When HfGeO4 (I41/a) is measured, the volume is 10.34 Å³/atom (diffraction). r2SCAN predicts that scheelite hafnium germanate has a volume of 10.3 Å3/atom.